Simulation summary

## TaMoS3Te (P3m1)
HSE06+D3(BJ) results
net moment: 0.15 μB/atom

## black orthorhombic cesium lead iodide, -1% biaxial strain in the (001) plane
PBEsol results
volume: 43.3 Å³/atom
experiment: unstrained CsPbI3 (Pnma): volume 44.39 Å³/atom (293 K, diffraction)

## yttrium orthoaluminate (P3m1), -3% biaxial strain in the (0001) plane, other dimensions held
DD-r²SCANH results
calculated smallest direct gap: 6.512 eV

## I6LuSb (C2), +2% biaxial strain in the (001) plane, other dimensions held
HSE06+D3(BJ) results
calculated smallest direct gap: 3.146 eV
energy relative to the unstrained cell: 3.790 meV/atom
mean in-plane stress, positive in tension: 0.737 GPa